Calculated properties

Zr3NiN [Cmcm] by DFT (r2SCAN) → magnetization M 0.00 μ_B/atom
ordered Mg5.5Cd2.5InSe9 [P1], no spin by HSEsol → volume 26.9 Å³/atom
Be2SiC2 [P4_2/nmc] by r2SCAN+rVV10 → mass per unit volume 2.85 g/cm^3, energy of cohesion 5.72 eV atom⁻¹
NaYMnO4 [Pbcm] by hybrid DFT (HSE06) → calculated minimum direct band gap 1.86 eV
Cu3Hg2I7 [C2221], interstitial H by r2SCAN+rVV10, against HSE06's band edges → donor energy level below the bottom of the conduction band 0.83 eV, acceptor level above the VBM 0.71 eV, depth ΔE of the deepest defect level from the closer of Ec and Ev 0.71 eV, E_f(H_i⁺, EF = E_VBM) 1.23 eV
K27Li5Si32 [R3], no spin by r2SCAN+rVV10 → calculated minimum direct band gap 1.95 eV
Mn3NiGe3 [Pnma], (012)-oriented surface by DFT (r2SCAN) → surface energy γ 1.28 J m-2
Mn3In2Cl8 [P6_3mc] by r2SCAN+rVV10 → mass per unit volume 3.21 g/cm^3, energy of cohesion 3.44 eV atom⁻¹
PbMn2O5 [P-1] by r2SCAN+U+rVV10 → volume 12.9 Å³/atom
Ta8Pt2C7 [P-3m1] by DFT (r2SCAN) → G 130 GPa, tensile modulus 341 GPa
Li2Nb3O6H [P-6m2] by DFT (r2SCAN) → volume 9.4 Å³/atom
LiNi12IrO14 [R-3] by r2SCAN+U → mass per unit volume 7.24 g/cm^3, ΔE vs. competing phases 54 meV per atom
BeGaAsTe [R3m] by r2SCAN+rVV10 → mass per unit volume 5.18 g/cm^3, ΔE vs. competing phases 14 meV per atom, energy of cohesion 3.55 eV atom⁻¹
Ba2LuBO2N2 [P4/mmm] by hybrid DFT (HSE06) → calculated minimum direct band gap 3.25 eV, bandgap calculated with spin–orbit coupling (SOC) 2.88 eV
Hf2ON2 [Ibca] by DFT (r2SCAN) → K0 230 GPa
Sr6Mn2Fe2O13 [Cmmm] by DFT (r2SCAN) → enthalpy of formation -2.62 eV atom⁻¹
Na8GdGa5Ge6O24(BH4)2 [P-4] by DFT (r2SCAN) → G 18 GPa, tensile modulus 47 GPa
Sr8Ti7O20(O2)2 [P-1] by r2SCAN+U → enthalpy of formation -3.25 eV atom⁻¹
β1-Cu3Al [Fm-3m], dilute Cd impurity by DFT (r2SCAN) → heat of solution of cadmium on the aluminum sublattice 0.57 eV, enthalpy of solution of Cd substituting for Al at the solubility limit 0.57 eV, volume change per Cd atom substituting for Al 6.0 Å^3
La2Ir2Al [C2/c] by DFT (r2SCAN) → K0 105 GPa
SnV16S24 [P-1] by DFT (r2SCAN) → maximum on-site magnetic moment 1.86 Bohr magnetons, μ_0M_s 0.00 T
Ag16Cd7PdGe8S32 [P1], no spin by r2SCANh → calculated band gap 1.00 eV
Cs3AuI2 [P-3m1] by hybrid DFT (HSE06) → calculated band gap 3.75 eV
TiCoSn [F-43m] by DFT (r2SCAN) → volume 17.4 Å³/atom; vs measured: volume 17.97 Å³/atom (diffraction)